Calculated properties

[r2SCAN] Mg3CrHf2N6 (C2/m): theoretical band gap = 0.0 eV
[HSE06] BaZrO3 (R-3c): theoretical band gap = 4.7 eV [expt.: BaZrO3 (perovskite, Pm-3m): band gap = 5.0 eV (powder, optical spectroscopy)]
[r2SCAN] K3NaZn2Ge2 (Pm): theoretical band gap = 0.4 eV
[HSE06] NaPbScF6 (P-31c): theoretical band gap = 6.7 eV
[r²SCAN+rVV10] tetragonal CsTlPo2 (I4/mcm): theoretical band gap = 0.1 eV
[HSE06] rhombohedral Cs3La3ZrSe8 (R-3m): theoretical band gap = 2.4 eV
[r2SCAN] monoclinic La3Ni3Ge (C2/m): theoretical band gap = 0.0 eV
[HSE06] tetragonal Ca2Ge2Sb (P4/mbm): theoretical band gap = 0.0 eV
[HSE06] rhombohedral Na3SmBr6 (R-3) (remark: 4f levels left out): theoretical band gap = 5.6 eV
[HSE06] tetragonal VBO4 (I-4): theoretical band gap = 4.5 eV
[HSE06] trigonal MgAuP (P3m1): theoretical band gap = 0.0 eV
[HSE06] monoclinic NH4ZrF5·H2O (P2_1/c): theoretical band gap = 8.1 eV
[r2SCAN] hexagonal HfTiSbP (P-6m2): theoretical band gap = 0.0 eV
[HSE06] CsNiHfS3 (Cmcm): theoretical band gap = 1.1 eV
[r²SCAN+rVV10] trigonal Na3Bi2Cl9 (P321): theoretical band gap = 3.7 eV
[r²SCAN+rVV10] trigonal AgPbBiBr6 (P-31c): theoretical band gap = 2.4 eV
[HSE06] triclinic CuFe2H2As2O10 (P-1): theoretical band gap = 3.3 eV
[HSE06] EuAsO2Br (P21/m): theoretical band gap = 2.4 eV
[GW (G0W0 from r²SCAN)] hydroxylborite (Mg3(BO3)(OH)3): theoretical band gap = 7.1 eV
[HSE06] monoclinic C6H14N4O6 (P2_1/c): theoretical band gap = 4.7 eV
[HSE06] cubic Fr2NaYF6 (Fm-3m): theoretical band gap = 8.6 eV
[HSE06] tetragonal Pr2O2Te (I4/mmm) (remark: 4f levels left out): theoretical band gap = 2.4 eV [expt.: band gap = 2.6 eV (powder, diffuse reflectance)]
[HSE06] orthorhombic Rb2BeSiO4 (Fddd): theoretical band gap = 6.1 eV
[HSE06] trigonal CaYPuO6 (P-31c): theoretical band gap = 3.2 eV
[r2SCAN] tetragonal ordered Zr2Ga0.5Al0.5 (P4/mcc): theoretical band gap = 0.0 eV
[HSE06] Ba2ScIrO6 (Fm-3m): theoretical band gap = 0.7 eV
[HSE06] rhombohedral Rb3Y3HfSe8 (R-3m): theoretical band gap = 2.4 eV
[r²SCAN+rVV10] Cs6NiSi2S8 (P-1): theoretical band gap = 1.5 eV
[HSE06] monoclinic ZnSeO3·H2O (P2_1/c): theoretical band gap = 5.9 eV
[HSE06] monoclinic Ti2Co2BiSb (Pm): theoretical band gap = 1.2 eV
[HSE06] tetragonal Ba3Lu2O5S (P4/mmm): theoretical band gap = 3.9 eV
[HSE06] tetragonal ordered Ba0.2Sr0.8Te (I4/mmm): theoretical band gap = 2.3 eV